DFT results

rhombohedral cesium germanium iodide (CsGeI<sub>3</sub>) (R3m, no. 160) was studied in DFT (PBEsol), where its volume equals 39.9 Å³ per atom. Measurements on it find a volume of 42.79 Å³/atom (293 K, diffraction).
Within DFT (PBE), cubic PbVO3 (Pm-3m) is found to have a formation energy of -1.85 eV per atom.
monoclinic In<sub>3</sub>Ga<sub>3</sub>Al<sub>2</sub>N<sub>8</sub> (Cm, no. 8) was studied in DFT (PBE), where its shortest distance from N to its first shell of neighbours equals 1.873 Å and its longest distance from N to its first shell of neighbours equals 2.199 Å.
rhombohedral Co<sub>3</sub>PtSi<sub>4</sub> (R3, no. 146) (+1% uniaxial strain along [0001]) was studied in DFT (PBE), where its volume equals 11.9 Å³ per atom.
Within DFT (PBEsol), orthorhombic Ta<sub>3</sub>NbO<sub>10</sub> (Amm2, no. 38) (at 4.5 GPa) is found to have a lowest optical phonon at the zone centre (negative if imaginary) of 17.35 cm⁻¹.
Within SevenNet-l3i5 (machine-learned potential), TiNiSi4 (F222) (remark: doubtful: it relaxed to a cell whose proportions differ from the given one's by over 8%) is found to have a formation energy of -0.28 eV per atom.
tetragonal MgZn<sub>4</sub>O<sub>5</sub> (I-4m2, no. 119) was studied in DFT (PBEsol), where its volume equals 11.8 Å³ per atom.
Within DFT-LDA, tetragonal In<sub>4</sub>PAs<sub>3</sub> (P-4m2, no. 115) is found to have a calculated band gap of 0.00 eV.
Within r2SCAN meta-GGA, ZnSiO3 (Cm) is found to have a volume of 10.2 Å³ per atom. Experiment gives ZnSiO3 (C2/c) a volume of 11.05 Å³/atom (diffraction).
Within DFT (PBE), rhombohedral NaLiSnMoO<sub>6</sub> (R3, no. 146) (remark: doubtful: it includes the strain energy of another functional's geometry) is found to have a formation energy of -1.77 eV per atom.
Within DFT-LDA, WC (R3m) (-2.4% biaxial strain in the (0001) plane) is found to have a volume of 9.8 Å³ per atom. Experimentally, unstrained WC (P-6m2) has a volume of 10.32 Å³/atom (diffraction).
orthorhombic Cd<sub>3</sub>BeS<sub>2</sub>Se<sub>2</sub> (Cmm2, no. 35) was studied in r2SCAN meta-GGA (remark: doubtful), where its hole mass (harmonic mean over directions) equals 0.976 m_e.
Within GFN1-xTB (tight binding), hexagonal MoSSe (P-6m2, no. 187) (-0.75% biaxial strain in the (0001) plane) (remark: doubtful: it relaxed to a cell whose proportions differ from the given one's by over 8%) is found to have a lowest optical phonon at the zone centre (negative if imaginary) of 19.62 cm⁻¹.
PdNi3Si4 (Pm) was studied in DFT (PBEsol) (remark: doubtful: it includes the strain energy of another functional's geometry), where its formation energy equals -0.56 eV per atom.
trigonal Ga<sub>3</sub>PAs<sub>2</sub> (P3m1, no. 156) (on the lattice of In3PAs2) was studied in DFT (PBE), where its bulk modulus equals 17 GPa.
Within r2SCAN meta-GGA, pyrochlore Y<sub>2</sub>Mn<sub>2</sub>O<sub>7</sub> (spins ferromagnetic) (remark: doubtful: it includes the strain energy of another functional's geometry) is found to have a formation energy of -2.98 eV per atom.
Within DFT-LDA, cubic AlIn<sub>3</sub>P<sub>4</sub> (P-43m, no. 215) is found to have a hole mass (harmonic mean over directions) of 0.226 m_e.
trigonal mercury sulfide (HgS) (P3<sub>1</sub>21, no. 152) (at 2 GPa) was studied in LAK, where its volume equals 22.5 Å³ per atom. Experimentally, HgS (P3221) at ambient pressure has a volume of 23.55 Å³/atom (diffraction).
Within WC, a 2D form of gallium telluride (GaTe) is found to have a calculated band gap of 1.38 eV.
Within LAK, hexagonal manganese antimonide is found to have a density of states within about 0.2 eV of the Fermi level of 0.393 states/eV per atom, a spin polarisation near the Fermi level of 5.12 % and a largest spin moment on one atom of 3.707 μB. Experiment gives it an ordered moment of 3.3 μB (NiAs type, powder, for Mn, 293 K, magnetic form factor extrapolated to zero scattering vector, neutron diffraction).
Within DFT (PBEsol), monoclinic Sn<sub>2</sub>Si<sub>4</sub>CGe<sub>5</sub> (Cm, no. 8) (at 2 GPa) is found to have a density of states within about 0.4 eV of the Fermi level of 0.127 states/eV per atom.
Within DFT (PBEsol), tetragonal HfZr<sub>3</sub>O<sub>8</sub> (P-42m, no. 111) (-1% biaxial strain in the (110) plane) is found to have a calculated smallest direct gap of 4.111 eV.
Within DFT (PBEsol), cubic barium titanate (+1% uniaxial strain along [110]) is found to have a mean electron effective mass of 0.57 electron masses. Measurements on unstrained BaTiO3 (phase not stated) find an electron mass of 10 m_e (smallest effective mass, slightly oxygen-deficient).
matlockite-type BaFBr (-1.2% uniaxial strain along [110]) was studied in DFT (PBE), where its volume equals 26.0 Å³ per atom. Measurements on unstrained BaFBr (P4/nmm) find a volume of 25.20 Å³/atom (diffraction).
Within DFT (PBE), monoclinic Sc<sub>3</sub>BN<sub>4</sub> (Pm, no. 6) (remark: doubtful: it includes the strain energy of another functional's geometry) is found to have a formation energy of -1.27 eV per atom.
monoclinic In<sub>5</sub>Sn (C2/m, no. 12) was studied in DFT (PBE), where its volume equals 28.0 Å³ per atom.
Within DFT (PBE), TaWMo2P4 (Cm) (+1% biaxial strain in the (100) plane) is found to have a density of states within about 0.2 eV of the Fermi level of 0.526 states/eV per atom, an energy relative to the unstrained cell of 4.086 meV/atom and a mean in-plane stress, positive in tension of 4.415 GPa.
Within DFT (PBEsol), tetragonal AuIn<sub>4</sub> (I4/mmm, no. 139) (on the lattice of CuIn4) is found to have a density of states within about 0.2 eV of the Fermi level of 0.399 states/eV per atom.
rutile vanadium dioxide (-0.5% biaxial strain in the (001) plane) was studied in r2SCAN meta-GGA (remark: doubtful), where its lattice constant a equals 4.547 Å, its lattice constant c equals 2.785 Å, its density equals 4.784 g/cm³, its mean distance to the nearest neighbour equals 1.902 Å, its shortest distance from O to its first shell of neighbours equals 1.902 Å and its longest distance from O to its first shell of neighbours equals 1.919 Å. Experiment gives unstrained VO2 (rutile, P42/mnm) a = 4.54 Å (X-ray diffraction). Experiment gives unstrained VO2 (tetragonal, P42/mnm) a density of 4.65 g/cm³ (theoretical density).
Within DFT-LDA, rhombohedral silver sulfide bromide (Ag<sub>3</sub>SBr) (R3, no. 146) is found to have a volume of 20.2 Å³ per atom.
Within optB86b-vdW, orthorhombic HfTiGe<sub>2</sub> (Cmmm, no. 65) is found to have a formation energy of -0.50 eV per atom.
Within DFT (PBE), B8 aluminum arsenide (at 4 GPa) (remark: doubtful) is found to have a mean Fermi velocity of 6.615 10⁵ m/s.